DFT results

[HSE06+D3] C7H3F2As [P21/m]: atomic volume = 14 Å³/atom
[WC] SrSnO3 [Imma], at 5 GPa: atomic volume = 13 Å³/atom [experimental value: SrSnO3 (Pnma) at ambient pressure: volume 13.13 Å³/atom (diffraction)]
[MACE-MPA-0 (machine-learned potential)] orthorhombic Rb2Ag2HfSe4 [C222]: atomic volume = 32 Å³/atom
[HSE06+D3(BJ)] rhombohedral SnSHCl [R3m]: atomic volume = 17 Å³/atom
[SevenNet-0 (machine-learned potential)] tetragonal Mg2Sc2Li [I4/mmm], (100) biaxial strain, ε = +2%: atomic volume = 22 Å³/atom
[r²SCAN+D3(BJ)] rhombohedral La2S2Te [R3m]: atomic volume = 32 Å³/atom
[MS1] tetragonal UPd2Si2 [I4/mmm], (001) biaxial strain, ε = +2.4%: atomic volume = 17 Å³/atom [experimental value: unstrained UPd2Si2 (I4/mmm): volume 17.67 Å³/atom (diffraction)]
[DFT (PBEsol)] Mg4Zr4NiPd7 [Cm]: atomic volume = 17 Å³/atom
[PET-MAD-S 1.6 (machine-learned potential)] triclinic Zr2NiSi [P-1]: atomic volume = 17 Å³/atom
[DFT (PBEsol)] rhombohedral Mg2HgZnS4 [R3m], R3m configuration, 20% heteroatomic pairs: atomic volume = 22 Å³/atom
[DFT (r2SCAN)] monoclinic Cu4Ni2SiGeO10 [Cm], under uniaxial strain of +2.25% in the [001] direction: atomic volume = 12 Å³/atom
[DFT (PBEsol)] tetragonal ScAlTa2O8 [I-4]: atomic volume = 10 Å³/atom